CaCu₃O₄ [Pm-3n] / r2SCAN+U, quasi-harmonic to first order / orientation-averaged CLTE at 300 K calculated with r²SCAN+U 8.6 10⁻⁶/K / r²SCAN+U average coefficient of linear thermal expansion between 300 and 1000 K 10.2 10⁻⁶/K / r2SCAN+U Grüneisen parameter γ at 300 K 1.34 / r2SCAN+U thermal pressure coefficient at 300 K 4.15 MPa/K
zircon-type LuVO4 [I41/amd] / DFT (r2SCAN) / volume per atom 12.8 Å³/atom [experiment: volume = 12.80 Å³/atom (298 K, diffraction)]
Ruddlesden–Popper Sr₃Sn₂O₇ [Cmc2₁] / Boltzmann equation in r2SCAN / Wigner coherence term as a fraction of the total lattice thermal conductivity at 300 K (r2SCAN, Boltzmann transport) 23.70 % / κ_L anisotropy (max/min) at 300 K from the r²SCAN phonon BTE 1.37 / 300 K lattice thermal conductivity (LTC) in the lowest-κ direction from r2SCAN Boltzmann transport calculations 2.04 W/(m K) / ⟨Γ/ω⟩ (phonon BTE, r2SCAN, 300 K) 3.76 % / BTE-calculated mean phonon thermal conductivity κ_ph at 300 K using the r²SCAN functional 2.41 W/(m K)
Pd₄Au₅ [I4/mmm] / DFT (r2SCAN) / volume per atom 16.3 Å³/atom
lithium magnesium germanate [Pc] / AMSET without the carriers' screening of phonons (r2SCAN's bands fitted to HSE06's, with spin-orbit coupling) / hole mobility at 900 K (AMSET) 0.0 cm²/Vs / p-type PF_max (AMSET, 900 K) 1.1 μW/(cm K²) / p-type Seebeck coefficient S (10¹⁹ cm⁻³, 900 K, AMSET) 621 μV K⁻¹ / ZT_max (p-type, T = 900 K, κ_ph assumed) 0.09 / μ_h (AMSET, 900 K, second-best axis) 0.0 cm²/Vs / Fröhlich scattering rate for holes in the pristine material at 900 K 783.6 per ps
Ge₇Si₂₅ [P1] / r2SCAN with the gap of HSE06, with independent particles / largest principal refractive index in the long-wavelength limit 3.41 / effective single-oscillator energy 4.3 eV
TiTaN [P3m1] / anisotropic Eliashberg theory in r2SCAN / anisotropic Eliashberg T_c (r2SCAN) 0.0 K
La₂MgNiO₆ [C2/m] / r2SCAN+U+rVV10 / formation enthalpy -2.84 eV atom⁻¹